First-principles data

| Crystal | Symmetry | System | experimental value | Method | Remark | Result |
|---|---|---|---|---|---|---|
| orthorhombic PaLiO₃ | C222₁ | - | - | r²SCAN+rVV10 | - | magnetic moment per atom 0.00 μB per atom |
| orthorhombic Hf₂Si₃Se | Cmcm | - | - | r²SCAN+rVV10 | - | E_f -0.86 eV per atom |
| (202̄1) hexagonal PtScP surface | P6̄2m | - | - | DFT-r2SCAN | - | surface energy per unit area 1.25 J m⁻² |
| tetragonal CuK₅O₂Se | P4/mmm | - | - | HSEsol | - | magnetic moment per atom 0.00 μB per atom |
| NaAgAl2O4 | Pc | Be on Al's site | - | r²SCAN, against HSE06's band edges | - | acceptor transition level relative to the valence band maximum 1.57 eV; energy separation between the deepest defect level and the nearest band edge 1.57 eV |
| CaLa3Hf2Ru2O12 | P1 | - | - | DFT-r2SCAN | - | cell volume per atom 13.0 Å^3/atom |
| monoclinic Ga₁₆PdCa₇Se₁₆S₁₆ | P2 | - | - | r²SCANh | - | E_f -1.17 eV per atom |
| (0001) hexagonal Pt₃IrSi₂ surface | P6̄2m | - | - | DFT-r2SCAN | - | surface energy per unit area 1.62 J m⁻² |
| La3SbN | Pnma | - | - | DFT-r2SCAN | the magnetic order is undecided | magnetic moment per atom 0.10 μB per atom |
| Ba13Au14Bi14 | R-3m | neutral Ba vacancy | - | DFT-r2SCAN | - | change in total cell magnetization due to one vacancy 0.00 Bohr magnetons |
| (001) β-BiF₃ surface | - | - | - | DFT-r2SCAN | - | surface energy per unit area 0.45 J m⁻² |
| orthorhombic Pd₅Co | Cmmm | - | - | DFT-r2SCAN | - | magnetic moment per atom 0.66 μB per atom |
| (111̄) monoclinic Mo₄W₅Ta₃ surface | C2/m | - | - | DFT-r2SCAN | - | surface energy per unit area 3.23 J m⁻² |
| orthorhombic Fe₃V₂O₁₂As | Cmcm | - | - | r²SCAN+U | - | cell volume per atom 11.8 Å^3/atom |
| AgAlO2 | Pna21 | - | volume = 12.73 Å³/atom (diffraction) | DFT-r2SCAN | - | cell volume per atom 12.7 Å^3/atom |
| CrHf2N4 | Fd-3m | - | - | DFT-r2SCAN | - | K_0 225 GPa |
| (112̄0) rhombohedral Nb₂Ca₇O₁₂ surface | R32 | - | - | DFT-r2SCAN | - | surface energy per unit area 1.05 J m⁻² |
| KZnAs | P4/nmm | - | - | DFT-r2SCAN | - | mass per unit volume 4.10 g/cm^3; energy relative to competing phases 41 meV atom⁻¹; crystal binding energy relative to isolated atoms 2.30 eV per atom |
| (001) orthorhombic BaGe₂O₅ surface | Cmce | - | - | DFT-r2SCAN | - | surface energy per unit area 0.36 J m⁻² |
| LiNiCuSi | F-43m | - | - | DFT-r2SCAN | - | mass per unit volume 5.99 g/cm^3; energy relative to competing phases 25 meV atom⁻¹; crystal binding energy relative to isolated atoms 4.03 eV per atom; electronic DOS g(E_F) 0.36 per eV per atom |
| orthorhombic Ga₄MgGeP₆ | C222 | - | - | DFT-r2SCAN | - | cell volume per atom 20.8 Å^3/atom |
| (001) tetragonal TaTh₂BiO₈ surface | I4̄2m | - | - | DFT-r2SCAN | - | surface energy per unit area 1.10 J m⁻² |
| orthorhombic Al₂NiCa | Cmcm | - | - | r²SCAN+rVV10 | - | E_f -0.49 eV per atom |
| orthorhombic Mo₃CuCaLiNa₂O₁₂ | Ibca | - | - | DFT-r2SCAN | - | cell volume per atom 12.8 Å^3/atom |